Calculated properties

GGA-PBEsol run on monoclinic KZrO3 in #12 finished: V/N = 14.3 Å3/atom
HSE run on rhombohedral PdAu2 in #166, (10-11) facet, thickness t = 6.1 Å (remark: doubtful: it includes the strain energy of another functional's geometry) finished: surface energy = 1.26 J m-2
SCAN+rVV10 run on monoclinic TaPt2S3Se3 in #8, 2D sheet, layer count 2 finished: mean density of states in a window of roughly ±0.2 eV centred on E_F = 0.468 states/eV per atom
PET-OMat-S (machine-learned potential) run on hexagonal ordered Ti2CGe0.5Sn0.5 in #187 finished: heat of formation = -0.79 eV per atom
r²SCAN run on monoclinic FePTe in #14, (001) facet, thickness t = 13.7 Å finished: work function φ = 4.73 eV
HSE run on tetragonal Ba2Lu2O5 in #123, point defect N_{O} (6-fold site), 1 out of 20 finished: calculated maximum bandgap in the neighbourhood of the Fermi energy = 2.175 eV, calculated HOMO-LUMO energy gap ΔE_HL = 1.165 eV, total magnetization of the cell = 1 μ_B, maximum spin magnetic moment on a single atom = 0.515 μ_B
r²SCAN run on rhombohedral Ca2Rh3P in #166, point defect V_{Rh} (q = 0), 24-atom host supercell finished: average outward breathing displacement of the defect's nearest neighbours = 0.010 angstrom, largest displacement magnitude among host-lattice atoms = 0.147 angstrom
rVV10 run on triclinic In2Se5 in #1, point defect S_{Se} (site 4 of 5), 1 out of 20 finished: ΔE_sub = -0.14 eV
r2SCAN+SOC run on hexagonal ordered AlP0.5As0.5 in #187, point defect Si_{As}, 1 out of 9 (remark: doubtful: it includes the strain energy of another functional's geometry) finished: ΔE_sub = 1.65 eV
BEEF-vdW run on tetragonal Zr2TiGa2 in #127, (100) facet, thickness t = 3.5 Å finished: work function φ = 4.03 eV
HSE run on orthorhombic Ti5Co6Cu in #71, (001) facet, thickness t = 18.1 Å finished: work function φ = 4.55 eV
HSE run on tetragonal GeScGaTe4 in #82 finished: directional harmonic mean hole mass ⟨1/m_h*⟩⁻¹ = 0.566 mₑ
r²SCAN run on CuAl2O4 in Fd-3m, Cl substituting for O, 1 in 16 finished: mean density of states in a window of roughly ±0.4 eV centred on E_F = 0.232 states/eV per atom, spin polarization P close to the Fermi level = -91.11 %, total magnetization of the cell = 3 μ_B, maximum spin magnetic moment on a single atom = 0.651 μ_B
HSE run on ilmenite-type ZnGeO3, point defect Ni_{Zn}, 1 out of 8 finished: ΔE_sub = 0.06 eV
PET-MAD-S 1.6 (machine-learned potential) run on orthorhombic TaRu6Ga5 in #65 finished: V/N = 13.9 Å3/atom
GGA-PBEsol run on anti-ReO3 Cu3N, point defect Cr_{Cu}, x_Cr = 2.08% (remark: doubtful: the moment doesn't fit the electron count, so bands are partly filled on this k-mesh) finished: total magnetization of the cell = 4.625 μ_B, maximum spin magnetic moment on a single atom = 2.965 μ_B
HSE06+D3 run on SnCdSe2 in R3m (remark: doubtful: two programs disagree under rev-vdW-DF2) finished: V/N = 30.8 Å3/atom
GGA-PBEsol run on orthorhombic ordered Ta0.5Nb0.5FeB in #38, point defect Co_{Fe} (next to 1 B, 4 Fe, 1 Nb and 4 Ta), 1 out of 10 finished: ΔE_sub = 0.10 eV
r2SCAN+D3(BJ) run on TaPdTe2 in P21/c, sheet, 2 layers (remark: doubtful) finished: mean density of states in a window of roughly ±0.2 eV centred on E_F = 0.405 states/eV per atom
LDA run on rhombohedral In6NP4As in #146, point defect S_{P} (site 2 of 2), 1 out of 8 (remark: doubtful: it includes the strain energy of another functional's geometry) finished: ΔE_sub = -0.48 eV
SOGGA run on Fe2Co5 in C2/m finished: net magnetization = 1.69 Bohr magnetons per atom
GGA-PBEsol run on NaReF6 in Fm-3m finished: bulk modulus B_0 = 22 GPa
GGA-PBEsol run on trigonal ordered Zr0.5Ti1.5CS in #156 finished: V/N = 12.8 Å3/atom
HSE12 run on Sr2Cr3As2O2 in C2 finished: maximum spin magnetic moment on a single atom = 3.600 μ_B [measured: Sr2Cr3As2O2 (I4/mmm): ordered moment = 3.1 μB (for Cr, 4 K, neutron powder diffraction)]